Simulation summary

Task: estimate the revPBE result for tetragonal TiNiSi in P4/nmm.
Answer: D(E) averaged from about 0.2 eV below to about 0.2 eV above E$_{F}$ 0.537 states/eV per atom

Task: estimate the GGA-PBE result for a (11$\bar{2}$0)-oriented zirconium carbosulfide MAX phase surface (3.4 Å thin film).
Answer: average nearest-neighbor distance ⟨d$_{NN}$⟩ 2.265 Å, film thickness measured between the outermost atomic centers 2.908 Å and shortest nearest-neighbor distance 2.149 Å

Q: What does GGA-PBE give for the (100) surface of tetragonal WO3 in P4/ncc (13.2 Å film)?
A: The computed electronic band gap is 1.08 eV.
As measured, bulk WO3 (P21/c) has a band gap of 2.6 eV.

Q: What does r2SCAN+rVV10 give for a (100)-oriented surface of tetragonal LaNi$_{2}$B$_{2}$C (lanthanum nickel borocarbide) in I4/mmm (7.6 Å thin film)?
A: The WF is 3.83 eV.

Q: What does r²SCAN give for a neutral N vacancy (next to 3 Sn and 1 Zr) in Zr3Sn3N8 in R-3m (28-atom cell)?
A: The computed widest gap in the density of states around E$_{F}$ is 0.825 eV and the computed E$_{gap}$ (HOMO-LUMO) is 0.000 eV.

Q: What does r2SCAN+rVV10 give for monoclinic ZrPtS$_{2}$Se$_{2}$ in Pm?
A: The computed lowest direct bandgap is 0.888 eV.

Q: What does GGA-PBE give for the (0001) surface of hcp Ag in P63/mmc (4.7 Å film)?
A: The WF is 4.52 eV.
In the lab, Ag (phase not stated) shows a work function of 4.6 eV (polycrystal, Richardson value with fitted prefactor, thermionic emission).

Task: estimate the LDA result for a 2D form of tetragonal CdCl$_{2}$ (cadmium(II) chloride) in P$\bar{4}$m2 (thickness 1 layer).
Answer: E$_{vac}$ − E$_{VBM}$ 7.79 eV

Task: estimate the HSE06@PBE result for a 2D form of rhombohedral B$_{2}$O$_{3}$ (boron trioxide) in R$\bar{3}$c (2 ML).
Answer: computed lowest direct bandgap 7.471 eV

Q: What does r2SCAN+rVV10 give for a Mo-for-Ta substitution in orthorhombic AgTaS$_{3}$ in Cmcm (1 in every 6 substituted)?
A: The D(E) averaged from about 0.4 eV below to about 0.4 eV above E$_{F}$ is 0.119 states/eV per atom.

Q: What does MS2 give for orthorhombic Mg$_{5}$Zn$_{2}$Se$_{7}$ in Immm?
A: The average electron effective mass is 0.39 mₑ.

Q: What does GGA-PBEsol give for a (11$\bar{2}$0)-oriented WC-type molybdenum mononitride surface (4.3 Å thin film)?
A: The WF is 4.01 eV.
Experimentally, MoN (phase not stated) has a work function of 5.33 eV (capacitor top electrode material).

Task: estimate the WC result for a (0001)-oriented trigonal Ir$_{2}$ZnSi$_{2}$ surface in P$\bar{3}$m1 (11.0 Å thin film) (remark: doubtful: it includes the strain energy of another functional's geometry).
Answer: surface energy per unit area 1.45 J/m2

Task: estimate the mBJ result for rhombohedral BiAlO$_{3}$ in R3c.
Answer: computed widest gap in the density of states around E$_{F}$ 3.783 eV and computed E$_{gap}$ (HOMO-LUMO) 3.783 eV

Task: estimate the GGA-PBE result for a (010)-oriented orthorhombic Fe$_{4}$Ni surface in Fmmm (4.0 Å thin film).
Answer: D(E) averaged from about 0.2 eV below to about 0.2 eV above E$_{F}$ 1.157 states/eV per atom and maximum spin magnetic moment on a single atom 2.788 μ_B

Task: estimate the GGA-PBEsol result for a neutral N vacancy defect (site 3 of 8) in monoclinic SiGe$_{5}$N$_{8}$ in Pm (periodic cell with 28 atoms).
Answer: mean radial shift ⟨Δr⟩ of the defect's first neighbours (negative if inward) -0.125 Å and greatest distance moved by any host atom 0.173 Å

Task: estimate the r²SCAN result for a (110)-oriented tetragonal TaRu$_{2}$Al surface in P4/mmm (8.7 Å thin film).
Answer: D(E) averaged from about 0.2 eV below to about 0.2 eV above E$_{F}$ 0.521 states/eV per atom

Q: What does LDA give for a sheet of 3R-MoTe2 in R3m (2 layers) (remark: doubtful)?
A: The E$_{vac}$ − E$_{VBM}$ is 4.99 eV.
In experiments on MoTe2 (P63/mmc), the ionisation energy is 4.9 eV ((0001) face, photoemission).

Task: estimate the GGA-PBEsol result for a (001)-oriented monoclinic GeSiO$_{4}$ surface in P2$_{1}$ (14.1 Å thin film).
Answer: E$_{vac}$ − E$_{VBM}$ 8.08 eV

Q: What does SevenNet-0 (machine-learned potential) give for rhombohedral PbAl$_{2}$SnO$_{6}$ in R3?
A: The bulk elastic modulus is 140 GPa.

Q: What does r²SCAN give for Ag3Pb3AuSb in Pmm2?
A: The D(E) averaged from about 0.4 eV below to about 0.4 eV above E$_{F}$ is 0.364 states/eV per atom.

Task: estimate the vdW-DF result for a (0001)-oriented ilmenite-type LN surface in R$\bar{3}$ (13.9 Å thin film).
Answer: computed electronic band gap 3.98 eV
In experiments on bulk LiNbO3 (R3c), the optical gap is 3.78 eV (single crystal, indirect, non-reduced crystal, optical absorption).

Q: What does RPBE give for an In-for-Sn substitution in tetragonal KSn$_{2}$Cl$_{5}$ in I4/mcm (12.5% In substitution)?
A: The total spin magnetic moment of the cell is 1.001 μ_B and the maximum spin magnetic moment on a single atom is 0.397 μ_B.

Q: What does GFN1-xTB (tight binding) give for neutral S on the Li site in spinel LiTi$_{2}$S$_{4}$ (periodic cell with 28 atoms) (remark: doubtful)?
A: The D(E) averaged from about 0.4 eV below to about 0.4 eV above E$_{F}$ is 0.993 states/eV per atom.

Q: What does PET-MAD-S 1.6 (machine-learned potential) give for B1 yttrium mononitride?
A: The v$_{L}$ (polycrystal) is 7.316 km s⁻¹, the shear sound speed (polycrystalline) is 4.565 km s⁻¹ and the Debye temperature from elastic constants is 610.3 K.

Q: What does GGA-PBEsol give for the (11-20) surface of InAlPSb in R3m (8.5 Å film)?
A: The E$_{vac}$ − E$_{VBM}$ is 5.09 eV.

Q: What does GGA-PBE give for lautite (CuAsS)?
A: The unit-cell parameter a is 11.43 Å, the unit-cell edge length b is 3.830 Å and the c is 5.474 Å.
When it is measured, a = 11.347, b = 3.753, c = 5.453 Å (298 K, diffraction, on the paper's own axes).

Task: estimate the r2SCAN+D4 result for rhombohedral Sb$_{2}$S$_{3}$ (antimony sulfide) in R$\bar{3}$m.
Answer: directional harmonic mean hole mass ⟨1/m$_{h}$*⟩⁻¹ 0.765 mₑ

Q: What does GGA-PBE give for a neutral Al vacancy defect (site 4 of 5) in trigonal GaAl$_{5}$N$_{4}$As$_{2}$ in P3m1 (periodic cell with 36 atoms)?
A: The mean radial shift ⟨Δr⟩ of the defect's first neighbours (negative if inward) is 0.417 Å and the greatest distance moved by any host atom is 0.423 Å.

Task: estimate the GGA-PBEsol result for a Bi-for-Ge substitution in tetragonal WGeSi in I4mm (1 in every 9 substituted).
Answer: substitution energy E$_{sub}$ 3.10 eV

Q: What does GGA-PBEsol give for a neutral Mo vacancy defect in A15 trimolybdenum silicide (periodic cell with 32 atoms)?
A: The D(E) averaged from about 0.4 eV below to about 0.4 eV above E$_{F}$ is 0.514 states/eV per atom.

Task: estimate the optB88-vdW result for a 2D form of rhombohedral ZnTiSb$_{2}$ in R3m (2 ML) (remark: doubtful).
Answer: E$_{vac}$ − E$_{VBM}$ 4.56 eV